First-principles data

Formula; Symmetry; Case; Method; Remark; Result; measured
Zn5MgS6; C222; under uniaxial strain of -2% in the [001] direction; GW (G0W0@PBEsol); -; calculated band gap 3.4 eV; -
CuWS4; P2/c; at 2 GPa; HSE06; -; density of states within about 0.4 eV of the Fermi level 0.381 states/eV per atom; -
HfSiO4; Cmmm; -; PBEsol; -; formation energy -3.1 eV per atom; HfSiO4 (I41/amd): formation enthalpy -2050 kJ/mol (powder, 298 K, drop solution calorimetry)
Y4SeTe2; R-3m; -; HSE06; -; calculated band gap 0.0 eV; -
SbAl4PAs4; Imm2; -; r²SCAN; -; volume 24 Å³ per atom; -
Ni6CrSi; P4/mmm; -; AM05; -; net magnetic moment 0.2 μB per atom; -
CuHg2GaSe4; Aem2; -; HSE06; doubtful: it includes the strain energy of another functional's geometry; energy relative to the I-4 order 7.680 meV/atom; -
perovskite thallium manganese fluoride; -; -; B3PW91; -; calculated band gap 4.5 eV; -
Hg2ZnMgSeTe3; Pm; -; SCAN0; doubtful: it includes the strain energy of another functional's geometry; energy relative to the Pmm2 order -7.125 meV/atom; -
MoNbB2; Amm2; -; LDA; -; "density of states within about 0.2 eV of the Fermi level 0.397 states/eV per atom; mean Fermi velocity 5.411 10⁵ m/s"; -
Bi2MgTe4; R-3m; -; optPBE-vdW; -; mean electron effective mass 0.13 electron masses; -
Fe2SrSe6; P-31m; P = 1 GPa; PBEsol; doubtful: the cells may differ in a second way, such as a distortion that only some of them made, so their differences needn't come from the stated change; change in volume -2.774 %; -